First-principles data

compound & space group & case & theory & remark & result & experiment \\
\hline
NiAuCu2 & R3m & - & N12 & - & density of states within about 0.2 eV of the Fermi energy 0.572 states/eV per atom; average band velocity magnitude at E$_F$ 5.075 10⁵ m/s; maximum local spin moment 0.000 μB & - \\
CsLi2N & P1 & - & DFT-HSE06 & - & theoretical E$_g$^dir 1.640 eV & - \\
Hf$_3$Sn & Pm$\bar{3}$m & - & N12 & - & volume per atom 21.0 Å3/atom & - \\
Sr$_4$ZnCuO$_6$ & C2/m & - & TASK & - & magnetic moment 0.08 μB per atom & - \\
MgBe$_3$Se$_4$ & P$\bar{4}$3m & - & PET-OMAD-S (machine-learned potential) & - & modulus of rigidity (Hill average) 34.84 GPa; Hill-averaged Young's modulus 89.04 GPa; max. Γ phonon freq. (computed cell) 539.9 1/cm; formation energy referenced to the F$\bar{4}$3m phases of MgSe and BeSe 67.71 meV/atom; VRH Poisson's ratio 0.278; longitudinal sound velocity v$_l$ (polycrystalline) 5.322 km/s & - \\
In5NP2As2 & R3m & - & DFT-HSE06 & - & theoretical E$_g$ 0.00 eV & - \\
Ge$_5$Si & P2$_1$ & - & DFT-PBEsol & - & hole effective mass m$_h$* harmonically averaged over directions 0.232 m_0; modulus of rigidity (Hill average) 49.19 GPa; Hill-averaged Young's modulus 117.2 GPa; VRH Poisson's ratio 0.191; empirical Vickers hardness estimate 7.427 GPa & - \\
NaTlSe$_2$ & P$\bar{6}$m2 & - & MACE-MPA-0 (machine-learned potential) & - & modulus of rigidity (Hill average) 7.40 GPa; Hill-averaged Young's modulus 19.94 GPa; C$_{11}$ 29.74 GPa; C$_{12}$ 20.00 GPa; C$_{13}$ 12.36 GPa; C$_{33}$ 47.31 GPa & - \\
Cu$_3$Ge (copper germanide) & Pm$\bar{3}$m & - & DFT-PBEsol & - & volume per atom 12.2 Å3/atom & - \\
Zr$_5$WC$_3$ & P3m1 & - & DFT (LDA) & doubtful: it includes the strain energy of another functional's geometry & ΔE$_f$ -0.53 eV/atom & - \\
SeTe$_2$ & P1 & -0.5% biaxial strain in the (001) plane & HSE06+D3 & - & maximum first-shell bond length around selenium 2.595 angstrom; strain perpendicular to the (001) plane -0.085 % & - \\
Sr$_2$CdO$_3$ & Imm2 & +2.4% biaxial strain in the (001) plane, other dimensions held & DFT-HSE06 & - & theoretical E$_g$ 2.68 eV & - \\
TlCdRhCl$_6$ & P312 & -0.5% biaxial strain in the (10-10) plane & optB88-vdW & - & strain energy 0.200 meV/atom; mean biaxial stress (tension positive) -0.138 GPa & - \\
Hf5AlN4 & I4/m & at 6 GPa & DFT-PBEsol & - & volume per atom 12.6 Å3/atom & - \\
Sc$_3$HfCu$_2$ & P4/mmm & - & PET-OMat-S (machine-learned potential) & - & bulk modulus K 82 GPa & - \\
InI (indium(I) iodide) & Cmme & - & rVV10 & - & lowest optical phonon frequency at Γ (imaginary shown as negative) -54.19 1/cm & - \\
HfZrO$_4$ (HZO) & I$\bar{4}$m2 & at 7.5 GPa & DFT-PBEsol & - & lowest optical phonon frequency at Γ (imaginary shown as negative) 111.5 1/cm; orientation-averaged phonon thermal conductivity at 300 K 8.426 W m⁻¹ K⁻¹; lattice thermal conductivity perpendicular to the c axis at 300 K 10.77 W m⁻¹ K⁻¹; κ$_L$ along the c axis at 300 K 3.733 W m⁻¹ K⁻¹; directionally averaged lattice thermal conductivity at 300 K without isotope scattering 8.459 W m⁻¹ K⁻¹ & - \\
LiHg$_2$TlSe$_2$S$_2$ & C2 & - & DFT-r2SCAN & - & lattice parameter a 13.31 angstrom; lattice parameter b 5.975 angstrom; c-axis lattice parameter 5.971 angstrom; density 6.518 g/cm^3; mean distance to the closest neighbouring atom 2.511 angstrom; lattice angle β of the conventional cell 116.5 deg & - \\
Hf$_2$VPt & P4/mmm & - & DFT-r2SCAN & - & ρ$_{ab}$ (phonon-limited, 300 K) 29.75 μΩ·cm; phonon-induced electrical resistivity in the c direction at 300 K 50.46 μΩ·cm; e-ph coupling constant 0.781; 300 K electron mean free path 2.831 nm & - \\
Ti3Mo3Ge2Si & P-62m & +1% uniaxial strain along [0001] & PET-MAD-S 1.6 (machine-learned potential) & - & volume per atom 15.5 Å3/atom & - \\
CaIn3Zn & I4mm & - & DFT-HSE06 & - & theoretical E$_g$ 0.00 eV & - \\
ZrGeO4 & I41/a & -0.75% biaxial strain in the (001) plane & rigid-ion Morse (force field) & - & volume per atom 10.4 Å3/atom & unstrained ZrGeO4 (I41/a): volume 10.41 Å³/atom (diffraction) \\
Co6ZnGaSn4 & P6/mmm & - & DFT-PBEsol & - & volume per atom 15.7 Å3/atom & - \\
K2MgGeSe2S2 & C2 & - & PET-MAD-S 1.6 (machine-learned potential) & - & volume per atom 25.6 Å3/atom & - \\